First-principles data

Compound, Space group, Functional, Result
tetragonal CdZnGe2P4, "I-4, tetragonal", HSE06 hybrid DFT, calculated minimum direct energy gap 1.89 eV; calculated density 4.36 g cm⁻³; decomposition energy ΔE_d (compound minus competing phases) 10 meV per atom
orthorhombic Fe24AsSe3S20, "Cmm2, orthorhombic", "a Pourbaix diagram (r2SCAN, with tabulated energies of ions and oxides)", "maximum fraction of atoms other than O and H dissolved or released as gas at pH 0 between −0.2 and 0.2 V 98 %; V(O-containing solid products)/V(parent) at maximum ΔG_pbx over −0.2 to 0.2 V, pH 0 0.00; max. ΔG_pbx (pH 0, −0.2 to 0.2 V) 0.45 eV per atom"